Simulation summary

PBE predicts that MnTe₂ (space group No. 205) (+3% (110) biaxial strain) has a calculated bandgap of 0.0 eV. r2SCAN gives Ni₂SiO₄ spinel (FM) a calculated bandgap of 2.3 eV. PBE predicts that MgV₂O₄ (space group No. 63) has a calculated bandgap of 0.0 eV. LDA+SOC predicts that a freestanding sheet of GeSe₂ (+1.6% in-plane biaxial strain) has a calculated bandgap of 0.0 eV. HSE06@PBE gives GaAl₂P₂As (space group No. 44) a calculated bandgap of 2.1 eV. PBE gives InBNP (space group No. 156) (under 12 GPa) a calculated bandgap of 0.0 eV. PBE predicts that Ti₃Ta₃Al₂C₄ (space group No. 164) has a calculated bandgap of 0.0 eV. PBEsol gives ZrSi5C4Ge2 (space group P3m1) a calculated bandgap of 0.0 eV. GW (G0W0@PBE) predicts that Mo2S3Se (space group P3m1) has a calculated bandgap of 1.1 eV. Measurements on Mo2S3Se (alloy, P63/mmc) find an optical gap of 1.79 eV (1 layer, photoluminescence). PBEsol predicts that zinc-blende HgSe (+4.5% (001) biaxial strain) has a calculated bandgap of 0.0 eV. Measurements on unstrained HgSe (F-43m) find a band gap of 0.0 eV (zero-gap material). HSE06 predicts that ScBiAl2O6 (space group R3) has a calculated bandgap of 4.2 eV. rev-vdW-DF2 gives NbSnS₂Se₂ (space group No. 8) a calculated bandgap of 0.0 eV. HSE06@PBE predicts that a freestanding sheet of GeS (+2% in-plane biaxial strain) has a calculated bandgap of 2.6 eV. PBEsol predicts that Pb₂HfSnO₆ (space group No. 107) (keeping the Pb₂HfTiO₆ lattice) has a calculated bandgap of 2.4 eV. PBEsol predicts that RuNiGe₂ (space group No. 123) has a calculated bandgap of 0.0 eV. PBEsol predicts that Sn₃S₄Se₂ (space group No. 164) has a calculated bandgap of 0.7 eV. vdW-DF2 gives HfZrO₄ (space group No. 59) a calculated bandgap of 4.2 eV. HSE06@PBE predicts that GeSi₃ (space group No. 156) (-3% (0001) biaxial strain) has a calculated bandgap of 0.8 eV. HSE03 predicts that wurtzite MgTe (space group P63mc) (+2% biaxial strain in the (11-20) plane, other dimensions held) has a calculated bandgap of 2.8 eV. In experiments on unstrained MgTe (β, wurtzite, P63mc), the band gap is 3.49 eV (direct). LDA predicts that zinc-blende SiGe (space group F-43m) (-1.6% biaxial strain in the (110) plane) has a calculated bandgap of 0.2 eV. In experiments on Si0.5Ge0.5 (alloy, amorphous), the optical gap is 1.45 eV (film, hydrogenated a-Si,Ge:H, about 50 at.% Ge, glow discharge, Tauc plot). r2SCAN predicts that Nb₃CN₂ (space group No. 47) has a calculated bandgap of 0.0 eV. WC gives ZnSe (space group P63mc) (on the lattice of ZnS) a calculated bandgap of 1.7 eV. In experiments on unstrained ZnSe (F-43m), the band gap is 2.67 eV (300 K, direct). HSE06@PBE gives NaCl-type SrTe (+3% (001) biaxial strain) a calculated bandgap of 2.5 eV. In experiments on unstrained SrTe (Fm-3m), the smallest direct gap is 3.6 eV (optical spectroscopy). PBE0@PBE predicts that ZnSiO₃ (space group No. 155) has a calculated bandgap of 6.0 eV.